Within Boltzmann equation in r2SCAN, CuAlSi<sub>2</sub>As<sub>4</sub> in P-42c is found to have a κ<sub>ph</sub> anisotropy ratio (max/min, 300 K, r2SCAN-BTE) of 1.09, a minimum over directions of the lattice thermal conductivity κ<sub>l</sub> at room temperature from r2SCAN Boltzmann transport of 28.14 W m⁻¹ K⁻¹, a mean relative phonon linewidth at room temperature (BTE, r2SCAN) of 0.46 % and an isotropic average of the lattice thermal conductivity at room temperature at the r2SCAN level of 29.8 W m⁻¹ K⁻¹.

ZrCoSb in P6<sub>3</sub>mc was studied in Boltzmann equation in r2SCAN (remark: without scattering by electrons; metallic, and in good metals electrons carry most of the heat; the lattice part leaves out scattering by electrons, so may be too high), where its κ<sub>ph</sub> anisotropy ratio (max/min, 300 K, r2SCAN-BTE) equals 1.18, its minimum over directions of the lattice thermal conductivity κ<sub>l</sub> at room temperature from r2SCAN Boltzmann transport equals 9.64 W m⁻¹ K⁻¹ and its isotropic average of the lattice thermal conductivity at room temperature at the r2SCAN level equals 10.2 W m⁻¹ K⁻¹. Measurements on ZrCoSb (half-Heusler, F-43m) find a thermal conductivity of 12.6 W/(m K) (polycrystal, 323 K, lattice part).

VW<sub>6</sub>O<sub>12</sub> in R-3 was studied in Boltzmann equation in r2SCAN (remark: without scattering by spins), where its κ<sub>ph</sub> anisotropy ratio (max/min, 300 K, r2SCAN-BTE) equals 1.75, its minimum over directions of the lattice thermal conductivity κ<sub>l</sub> at room temperature from r2SCAN Boltzmann transport equals 9.84 W m⁻¹ K⁻¹, its directionally averaged lattice thermal conductivity κ<sub>L</sub> at room temperature from the r2SCAN phonon BTE equals 12.30 W m⁻¹ K⁻¹ and its direction-averaged κ<sub>L</sub> (r2SCAN, 300 K, 50 nm grains) equals 3.2 W m⁻¹ K⁻¹.

Zn<sub>3</sub>GeP<sub>2</sub>Se<sub>2</sub> in Pm was studied in Boltzmann equation in r2SCAN+rVV10 (remark: without scattering by electrons), where its κ<sub>ph</sub> anisotropy ratio (max/min, 300 K, r2SCAN-BTE) equals 1.30, its minimum over directions of the lattice thermal conductivity κ<sub>l</sub> at room temperature from r2SCAN Boltzmann transport equals 11.89 W m⁻¹ K⁻¹ and its average κ<sub>lat</sub> (r2SCAN+vdW, 300 K) equals 13.6 W m⁻¹ K⁻¹.

MgCd<sub>5</sub>As<sub>4</sub> in Pmmn was studied in Boltzmann equation in r2SCAN+rVV10 (remark: without scattering by electrons), where its κ<sub>ph</sub> anisotropy ratio (max/min, 300 K, r2SCAN-BTE) equals 1.29, its minimum over directions of the lattice thermal conductivity κ<sub>l</sub> at room temperature from r2SCAN Boltzmann transport equals 0.46 W m⁻¹ K⁻¹ and its directionally averaged lattice thermal conductivity κ<sub>L</sub> at room temperature from the r2SCAN phonon BTE equals 0.55 W m⁻¹ K⁻¹.

Within Boltzmann equation in r2SCAN, ScAl7N8 in Cm is found to have a κ<sub>ph</sub> anisotropy ratio (max/min, 300 K, r2SCAN-BTE) of 1.08, a minimum over directions of the lattice thermal conductivity κ<sub>l</sub> at room temperature from r2SCAN Boltzmann transport of 98.08 W m⁻¹ K⁻¹, a mean relative phonon linewidth at room temperature (BTE, r2SCAN) of 0.20 % and an isotropic average of the lattice thermal conductivity at room temperature at the r2SCAN level of 102.57 W m⁻¹ K⁻¹.

Within Boltzmann equation in r2SCAN, Mg<sub>3</sub>SeS<sub>2</sub> in Cc is found to have a κ<sub>ph</sub> anisotropy ratio (max/min, 300 K, r2SCAN-BTE) of 1.22, a minimum over directions of the lattice thermal conductivity κ<sub>l</sub> at room temperature from r2SCAN Boltzmann transport of 12.11 W m⁻¹ K⁻¹, a mean relative phonon linewidth at room temperature (BTE, r2SCAN) of 0.69 %, a directionally averaged lattice thermal conductivity κ<sub>L</sub> at room temperature from the r2SCAN phonon BTE of 13.43 W m⁻¹ K⁻¹ and a direction-averaged κ<sub>L</sub> (r2SCAN, 300 K, 20 nm grains) of 3.6 W m⁻¹ K⁻¹.

Ca6FeN5 in C2 was studied in Boltzmann equation in r2SCAN (remark: without scattering by spins), where its κ<sub>ph</sub> anisotropy ratio (max/min, 300 K, r2SCAN-BTE) equals 1.60, its minimum over directions of the lattice thermal conductivity κ<sub>l</sub> at room temperature from r2SCAN Boltzmann transport equals 1.94 W m⁻¹ K⁻¹ and its directionally averaged lattice thermal conductivity κ<sub>L</sub> at room temperature from the r2SCAN phonon BTE equals 2.62 W m⁻¹ K⁻¹.

monoclinic WO<sub>2</sub> in P2<sub>1</sub>/c was studied in Boltzmann equation in r2SCAN (remark: without scattering by electrons), where its κ<sub>ph</sub> anisotropy ratio (max/min, 300 K, r2SCAN-BTE) equals 1.17, its minimum over directions of the lattice thermal conductivity κ<sub>l</sub> at room temperature from r2SCAN Boltzmann transport equals 47.06 W m⁻¹ K⁻¹ and its isotropic average of the lattice thermal conductivity at room temperature at the r2SCAN level equals 50.6 W m⁻¹ K⁻¹.

Within Boltzmann equation in r2SCAN+rVV10, In2SeS2 in I41md is found to have a κ<sub>ph</sub> anisotropy ratio (max/min, 300 K, r2SCAN-BTE) of 1.14, a minimum over directions of the lattice thermal conductivity κ<sub>l</sub> at room temperature from r2SCAN Boltzmann transport of 1.28 W m⁻¹ K⁻¹, a mean phonon Γ/ω (r2SCAN+vdW, 300 K) of 2.7 % and a directionally averaged lattice thermal conductivity κ<sub>L</sub> at room temperature from the r2SCAN phonon BTE of 1.39 W m⁻¹ K⁻¹.

Within Boltzmann equation in r2SCAN+rVV10, NbRhGe in P-62m (remark: without scattering by electrons; metallic, and in good metals electrons carry most of the heat; the lattice part leaves out scattering by electrons, so may be too high) is found to have a κ<sub>ph</sub> anisotropy ratio (max/min, 300 K, r2SCAN-BTE) of 1.42, a minimum over directions of the lattice thermal conductivity κ<sub>l</sub> at room temperature from r2SCAN Boltzmann transport of 4.10 W m⁻¹ K⁻¹, a directionally averaged lattice thermal conductivity κ<sub>L</sub> at room temperature from the r2SCAN phonon BTE of 4.67 W m⁻¹ K⁻¹ and an orientationally averaged lattice contribution to the thermal conductivity for a crystallite size of 20 nm at room temperature (vdW-corrected r2SCAN) of 2.23 W m⁻¹ K⁻¹.

Within Boltzmann equation in r2SCAN, HfSiO4 in I41/amd is found to have a κ<sub>ph</sub> anisotropy ratio (max/min, 300 K, r2SCAN-BTE) of 1.15, a minimum over directions of the lattice thermal conductivity κ<sub>l</sub> at room temperature from r2SCAN Boltzmann transport of 19.34 W m⁻¹ K⁻¹, a mean relative phonon linewidth at room temperature (r2SCAN) of 1.0 % and a directionally averaged lattice thermal conductivity κ<sub>L</sub> at room temperature from the r2SCAN phonon BTE of 20.31 W m⁻¹ K⁻¹. In experiments on it, the thermal conductivity is 11 W/(m K) (polycrystal, 295 K).